{"compound": "Pd2CoNiTi2Si2", "space_group": "Pm, monoclinic", "method": "PBEsol", "crystal density [g/cm³]": 7.541, "avg. NN distance rNN [Å]": 2.430, "a [Å]": 4.957, "lattice parameter b [Å]": 4.068, "unit-cell edge length c [Å]": 5.270, "conventional unit cell angle β [degrees]": 91.53}
{"compound": "Al5BSb6", "space_group": "P3m1", "method": "r2SCAN", "crystal density [g/cm³]": 4.372, "avg. NN distance rNN [Å]": 2.579, "a [Å]": 4.256, "unit-cell edge length c [Å]": 21.22, "average distance from the Sb site to the atoms in its nearest-neighbour shell [Å]": 2.620}
{"compound": "Mg5S4Se", "space_group": "R3m", "method": "PBEsol", "crystal density [g/cm³]": 2.351, "avg. NN distance rNN [Å]": 2.455, "a [Å]": 4.033, "unit-cell edge length c [Å]": 49.45, "average Mg-site bond length (4 nearest neighbors) [Å]": 2.471}
{"compound": "ZnO", "space_group": "P63/mmc, hexagonal", "method": "PBE+D3(BJ)", "crystal density [g/cm³]": 4.758, "avg. NN distance rNN [Å]": 1.888, "a [Å]": 3.270, "unit-cell edge length c [Å]": 6.134, "shortest distance between zinc and a neighbouring atom [Å]": 1.888, "measured": "ZnO (zincite, P63mc): density 5.675 g/cm³ (at STP)"}
{"compound": "VSi", "space_group": "Cmmm", "method": "PBEsol", "crystal density [g/cm³]": 5.200, "avg. NN distance rNN [Å]": 2.462, "a [Å]": 3.237, "lattice parameter b [Å]": 4.201, "unit-cell edge length c [Å]": 3.711, "average V-site bond length (12 nearest neighbors) [Å]": 2.639}
{"compound": "cubic perovskite RbCoF3", "method": "PBEsol", "crystal density [g/cm³]": 4.937, "avg. NN distance rNN [Å]": 2.207, "a [Å]": 4.076, "average Co-site bond length (6 nearest neighbors) [Å]": 2.038, "measured": "density 4.76 g/cm³ (perovskite), a = 4.141 Å"}
{"compound": "Mg3P2", "space_group": "Ia-3, cubic", "method": "r2SCAN", "crystal density [g/cm³]": 2.068, "avg. NN distance rNN [Å]": 2.536, "a [Å]": 12.01, "average Mg-site bond length (4 nearest neighbors) [Å]": 2.582, "measured": "density 2.06 g/cm³ (cubic, anti-Mn2O3 type), a = 12.03 Å (cubic, anti-Mn2O3 type)"}
{"compound": "hcp K", "space_group": "P63/mmc", "method": "PBEsol", "crystal density [g/cm³]": 0.914, "measured": "K (cubic, Im-3m): density 0.87 g/cm³"}
{"compound": "γ-Si3N4", "space_group": "Fd-3m, cubic", "system": "(001) in-plane biaxial strain of -1.2%", "method": "PBEsol", "crystal density [g/cm³]": 4.071, "avg. NN distance rNN [Å]": 1.794, "d_min(N–first shell) [Å]": 1.767, "distance from nitrogen to the furthest atom in its first coordination sphere [Å]": 1.889, "(001) out-of-plane strain [%]": 0.873, "measured": "unstrained Si3N4 (γ (cubic spinel), Fd-3m): density 4.012 g/cm³ (polycrystal)"}
{"compound": "zinc-blende CdS", "space_group": "F-43m, cubic", "system": "(001) in-plane biaxial strain of -1.5%", "method": "PBE", "crystal density [g/cm³]": 4.641, "avg. NN distance rNN [Å]": 2.561, "d_min(Cd–first shell) [Å]": 2.561, "distance from cadmium to the furthest atom in its first coordination sphere [Å]": 2.561, "(001) out-of-plane strain [%]": 2.089, "measured": "unstrained CdS (cubic, F-43m): density 4.82 g/cm³"}
{"compound": "In3AlO6", "space_group": "R3", "method": "PBE", "crystal density [g/cm³]": 6.524, "avg. NN distance rNN [Å]": 2.015, "a [Å]": 5.381, "unit-cell edge length c [Å]": 14.23, "average Al-site bond length (6 nearest neighbors) [Å]": 1.970}
{"compound": "SiGe", "space_group": "Cm", "method": "PBEsol", "crystal density [g/cm³]": 3.899, "avg. NN distance rNN [Å]": 2.381, "a [Å]": 7.861, "lattice parameter b [Å]": 7.857, "unit-cell edge length c [Å]": 6.803, "conventional unit cell angle β [degrees]": 125.2}
{"compound": "Cu3SiTe", "space_group": "Pmmm, orthorhombic", "method": "PBE", "crystal density [g/cm³]": 6.386, "avg. NN distance rNN [Å]": 2.427, "a [Å]": 2.863, "lattice parameter b [Å]": 4.584, "unit-cell edge length c [Å]": 6.862, "average Si-site bond length (6 nearest neighbors) [Å]": 2.369}
{"compound": "tetragonal Ruddlesden-Popper Sr3Hf2O7", "method": "PBE", "crystal density [g/cm³]": 6.759, "avg. NN distance rNN [Å]": 2.200, "a [Å]": 4.136, "unit-cell edge length c [Å]": 21.02, "average Hf-site bond length (6 nearest neighbors) [Å]": 2.075}
{"compound": "Ru2PtAgAl4", "space_group": "R-3m, rhombohedral", "method": "PBE", "crystal density [g/cm³]": 8.895, "avg. NN distance rNN [Å]": 2.613, "a [Å]": 4.323, "unit-cell edge length c [Å]": 21.21, "average Pt-site bond length (8 nearest neighbors) [Å]": 2.629}
{"compound": "Nb3Pt3SnGeSi2", "space_group": "Pm, monoclinic", "method": "r2SCAN", "crystal density [g/cm³]": 10.55, "avg. NN distance rNN [Å]": 2.518, "a [Å]": 6.605, "lattice parameter b [Å]": 3.921, "unit-cell edge length c [Å]": 6.794, "conventional unit cell angle β [degrees]": 95.96}
{"compound": "KCrS2", "space_group": "R-3m", "system": "spins alternating (10-10) planes", "method": "r2SCAN", "crystal density [g/cm³]": 3.168, "avg. NN distance rNN [Å]": 2.616}
{"compound": "In2AsSb", "space_group": "P-4m2, tetragonal", "method": "r2SCAN", "crystal density [g/cm³]": 5.569, "avg. NN distance rNN [Å]": 2.714, "a [Å]": 4.478, "unit-cell edge length c [Å]": 6.339, "average As-site bond length (4 nearest neighbors) [Å]": 2.683}
{"compound": "Ni2PdCuSn4", "space_group": "P2/m, monoclinic", "method": "PBEsol", "crystal density [g/cm³]": 8.851, "avg. NN distance rNN [Å]": 2.581, "a [Å]": 5.140, "lattice parameter b [Å]": 4.018, "unit-cell edge length c [Å]": 6.924, "conventional unit cell angle β [degrees]": 90.12}
{"compound": "SrV2C2", "space_group": "P4mm, tetragonal", "system": "antiferromagnetic order between adjacent (110) planes", "method": "PBE", "crystal density [g/cm³]": 4.192, "avg. NN distance rNN [Å]": 2.118}
{"compound": "WC-type MoN", "space_group": "P-6m2, hexagonal", "method": "PBE", "crystal density [g/cm³]": 8.954, "avg. NN distance rNN [Å]": 2.188, "a [Å]": 2.873, "unit-cell edge length c [Å]": 2.852, "shortest distance between molybdenum and a neighbouring atom [Å]": 2.188, "measured": "a = 2.86, c = 2.8 Å (Bh (WC type)); MoN (hexagonal): density 9.2 g/cm³ (298 K)"}
{"compound": "TaSbO5", "space_group": "Pm, monoclinic", "method": "PBEsol", "crystal density [g/cm³]": 6.578, "avg. NN distance rNN [Å]": 1.924, "a [Å]": 3.866, "lattice parameter b [Å]": 3.834, "unit-cell edge length c [Å]": 6.754, "conventional unit cell angle β [degrees]": 105.2}
{"compound": "Nb3Mo3NiAl", "space_group": "Pmm2, orthorhombic", "method": "LDA", "crystal density [g/cm³]": 8.941, "avg. NN distance rNN [Å]": 2.526, "a [Å]": 4.944, "lattice parameter b [Å]": 4.968, "unit-cell edge length c [Å]": 4.932, "average Ni-site bond length (12 nearest neighbors) [Å]": 2.762}
{"compound": "In3GaAl2N6", "space_group": "P3m1, trigonal", "system": "ordered P3m1 structure with 0% unlike-atom pairs", "method": "PBEsol", "crystal density [g/cm³]": 5.847, "avg. NN distance rNN [Å]": 1.978, "a [Å]": 3.325, "unit-cell edge length c [Å]": 32.75}